Task: estimate the DFT (PBEsol) result for Ba2SnO4 (barium orthostannate) (space group Pbam).
Answer: formation energy from the elements -2.33 eV/atom

Q: What does DFT (PBEsol) give for HfAlSi (hafnium aluminum silicide) (space group Fdd2)?
A: The formation energy from the elements is -0.38 eV/atom.

Task: estimate the mBEEF result for Rb2AgAuTe2 (rubidium silver gold telluride) (space group P-6m2).
Answer: formation energy from the elements -0.83 eV/atom

Q: What does r2SCAN+D3(BJ)-ATM give for BaCaOsO6 (barium calcium osmium oxide) (space group P3) (remark: doubtful: it includes the strain energy of another functional's geometry)?
A: The formation energy from the elements is -2.08 eV/atom.

Task: estimate the DFT (LDA) result for CrB-type niobium monoboride (space group Cmcm).
Answer: formation energy from the elements -0.83 eV/atom

Task: estimate the WC result for RbTlBa2Br6 (rubidium thallium barium bromide) (space group R3).
Answer: formation energy from the elements -2.05 eV/atom

Task: estimate the PET-OMAD-S (machine-learned potential) result for Ga2Te5 (digallium pentatelluride) (space group I4/m).
Answer: formation energy from the elements -0.22 eV/atom

Q: What does hybrid DFT (HSE06) give for Ta10AgAu (space group C2/m)?
A: The formation energy from the elements is 0.07 eV/atom.

Task: estimate the DFT (r2SCAN) result for the La-Ag-Al compound La2AgAl7 (space group P4mm).
Answer: formation energy from the elements -0.44 eV/atom

Task: estimate the DFT (LDA) result for AgZnInTe2Se (space group P1) (remark: doubtful: it includes the strain energy of another functional's geometry).
Answer: formation energy from the elements -0.29 eV/atom

Task: estimate the MS0 result for antiperovskite Sc3SnC.
Answer: formation energy from the elements -0.84 eV/atom

Q: What does DFT (PBEsol) give for MgZn5O6 (magnesium zinc oxide) (space group P-3m1)?
A: The formation energy from the elements is -1.59 eV/atom.

Q: What does DFT (PBEsol) give for BeZnS2 (beryllium zinc sulfide) (space group Pmc2_1)?
A: The formation energy from the elements is -0.93 eV/atom.

Q: What does PET-MAD-S 1.6 (machine-learned potential) give for ordered LaCuGe0.5Si0.5 (space group P4mm)?
A: The formation energy from the elements is -0.64 eV/atom.

Task: estimate the MACE-MPA-0+D3(BJ) (machine-learned potential) result for RhClIBr (space group C2).
Answer: formation energy from the elements -0.73 eV/atom

Task: estimate the PBEsol+D3(BJ) result for HgCd5S2Te4 (space group P3m1) (remark: doubtful: it includes the strain energy of another functional's geometry).
Answer: formation energy from the elements -0.29 eV/atom

Q: What does r2SCAN-L give for Be2SnSiAs4 (space group I-4)?
A: The formation energy from the elements is -0.23 eV/atom.

Q: What does DFT (PBEsol) give for CsLiZnSe2 (cesium lithium zinc selenide) (space group I-4m2)?
A: The formation energy from the elements is -1.09 eV/atom.

Q: What does hybrid DFT (HSE06) give for CdHg6Te7 (cadmium mercury telluride) (space group R3m)?
A: The formation energy from the elements is -0.33 eV/atom.

Task: estimate the PBEsol+D3(BJ) result for BaGa2Te4 (barium gallium telluride) (space group P4/nbm) (remark: doubtful: it includes the strain energy of another functional's geometry).
Answer: formation energy from the elements -0.69 eV/atom

Task: estimate the LAK result for the Hf-Pt-Ga compound HfPt6Ga (space group P4/mmm) (remark: doubtful: it includes the strain energy of another functional's geometry).
Answer: formation energy from the elements -0.78 eV/atom

Task: estimate the WC result for the Cu-Ni-Sn compound CuNiSn (space group P4/nmm) (remark: doubtful: it includes the strain energy of another functional's geometry).
Answer: formation energy from the elements -0.12 eV/atom

Q: What does hybrid DFT (HSE06) give for ZnInAsTe (space group R3m)?
A: The formation energy from the elements is -0.48 eV/atom.

Task: estimate the DFT (r2SCAN) result for InGaAs2 (space group P4/nmm).
Answer: formation energy from the elements -0.03 eV/atom

Task: estimate the MACE-MPA-0 (machine-learned potential) result for LiInS2 (space group R-3m).
Answer: formation energy from the elements -0.89 eV/atom

Q: What does DFT (PBEsol) give for the Zr-Ru-Ni-Al compound ZrRuNiAl (space group F-43m)?
A: The formation energy from the elements is -0.60 eV/atom.

Q: What does DFT (LDA) give for Nb2Co2GaSb (niobium cobalt gallium antimonide) (space group I-42d) (remark: doubtful: it includes the strain energy of another functional's geometry)?
A: The formation energy from the elements is -0.49 eV/atom.

Task: estimate the DFT (PBEsol) result for MgVO2 (magnesium vanadium oxide) (space group C2/m).
Answer: formation energy from the elements -2.26 eV/atom

Task: estimate the DFT (PBEsol) result for BeHg4S4Te (space group R3m).
Answer: formation energy from the elements -0.23 eV/atom

Task: estimate the r2SCAN+SOC result for the Ba-Sr-Cd compound BaSr2Cd (space group I4/mmm).
Answer: formation energy from the elements -0.18 eV/atom

Measurements on ZrNi5 (F-43m) find a formation enthalpy of -210 kJ/mol.
Q: What does DFT (LDA) give for AuBe5-type ZrNi5?
A: The formation energy from the elements is -0.36 eV/atom.

Task: estimate the DFT (r2SCAN) result for BaBeSnO4 (barium beryllium tin oxide) (space group Cm).
Answer: formation energy from the elements -2.42 eV/atom